Sn2GeZnSe4 [Pm, No. 6] was studied in rVV10, where its volume equals 27.4 Å³/atom.

Au3NbS2Se2 [Cmm2] was studied in PBEsol (remark: doubtful), where its volume equals 25.8 Å³/atom.

SiC2N4 [Pn-3m] was studied in r2SCAN+rVV10, where its volume equals 20.9 Å³/atom.

tetragonal U3Si was studied in MS-PBEl, where its volume equals 18.2 Å³/atom. In the lab, U3Si (I4/mcm) shows a volume of 19.77 Å³/atom (diffraction).

InCuAl2O4 [P-6m2] (-1.5% uniaxial strain along [11-20]) was studied in r2SCAN, where its volume equals 10.7 Å³/atom.

Within PBEsol, Y9In3O2 [P-3m1] is found to have a volume of 23.1 Å³/atom.

wurtzite MgSe [P63mc, No. 186] (-0.75% [11-20] uniaxial strain) was studied in PET-MAD-S 1.6 (machine-learned potential), where its volume equals 26.3 Å³/atom.

NbPd2 [Immm] (+2.4% biaxial strain in the (001) plane) was studied in HSE06, where its volume equals 15.9 Å³/atom.

PdNb2Se6 [C2/m, No. 12] was studied in r2SCAN+D3(BJ), where its volume equals 22.0 Å³/atom.

Ag2CuAl2 [I4mm, No. 107] was studied in r2SCAN+rVV10, where its volume equals 15.2 Å³/atom.

Within HSE06, InB4PSb4 [I-4, No. 82] is found to have a volume of 18.8 Å³/atom.

Within PBEsol, In3Al2As2Sb3 [R3m, No. 160] is found to have a volume of 29.7 Å³/atom.

Within PBEsol, PtPd3Ni4 [I4/mmm] (-1.5% biaxial strain in the (001) plane) is found to have a volume of 12.5 Å³/atom.

TiPt2S6 [R-3] (at 6 GPa) was studied in rev-vdW-DF2, where its volume equals 17.0 Å³/atom.

CsRb2RhO4 [I-4m2, No. 119] (-1% [001] uniaxial strain) was studied in r2SCAN, where its volume equals 20.6 Å³/atom.

Hf2TiSiC4 [P3m1] (P3m1 order with 30% unlike pairs) was studied in PET-OMat-S (machine-learned potential), where its volume equals 14.0 Å³/atom.

Zr4Ag [C2/m, No. 12] was studied in r2SCAN, where its volume equals 22.0 Å³/atom.

Within PBEsol, MnFeNi2 [Pmmm] (+1.5% uniaxial strain along [001]) (remark: not the ground state) is found to have a volume of 10.8 Å³/atom.

Within PET-OMat-S (machine-learned potential), HfSnS4 [P-4m2] is found to have a volume of 23.9 Å³/atom.

Within PET-OMat-S (machine-learned potential), BaCoCu2 [R-3m] is found to have a volume of 21.1 Å³/atom.

Sc2ZrAs3 [I4/mmm, No. 139] was studied in SCAN+rVV10, where its volume equals 20.2 Å³/atom.

Within MACE-MPA-0+D3(BJ) (machine-learned potential), IBr3 [P-1] (at 2 GPa) is found to have a volume of 32.0 Å³/atom.

ordered In0.625Ga0.375N [C2/m, No. 12] was studied in GFN1-xTB (tight binding), where its volume equals 13.0 Å³/atom.

wolframite InTaO4 was studied in MACE-MPA-0 (machine-learned potential), where its volume equals 12.5 Å³/atom. When it is measured, the volume is 11.98 Å³/atom (diffraction).